First-principles data

When NbW2 (C2/m) is calculated with hybrid DFT (HSE06), the volume is 16 Å³/atom. When rhombohedral ordered Hg0.75Zn0.25S (R3m, #160) is calculated with Stillinger-Weber (force field), the volume is 24 Å³/atom. When orthorhombic PbSnSeS (Pmm2, #25) is calculated with AM05, the volume is 26 Å³/atom. We ran r2SCAN+rVV10 on zinc-blende BeSe (F-43m) and found that its volume is 17 Å³/atom. When monoclinic NbAs2 (niobium diarsenide) (C2/m, #12) (biaxially strained by +1.5% in the (100) plane) is calculated with DFT-PBEsol, the volume is 18 Å³/atom. As measured, unstrained NbAs2 (C2/m) has a volume of 18.01 Å³/atom (295 K, diffraction). We ran DFT (r2SCAN) on trigonal Al6P2AsSb3 (P3m1, #156) (biaxially strained by +3% in the (11-20) plane) and found that its volume is 26 Å³/atom. When hexagonal Nb3CN2 (P-62m, #189) is calculated with r2SCAN+D3(BJ)-ATM, the volume is 11 Å³/atom. When tetragonal Sc2GaN3 (I4/mmm, #139) (under 6 GPa pressure) is calculated with DFT (r2SCAN), the volume is 11 Å³/atom. When monoclinic SiSSe (C2/m, #12) (biaxially strained by -1.5% in the (001) plane) is calculated with r2SCAN+D3(BJ), the volume is 26 Å³/atom. When orthorhombic MoIrGeSi (Cmmm, #65) is calculated with SevenNet-l3i5 (machine-learned potential), the volume is 14 Å³/atom. We ran TM on PtCoSi (F-43m) and found that its volume is 13 Å³/atom. We ran DFT-PBEsol on SnGe2 (Pnnm) and found that its volume is 23 Å³/atom.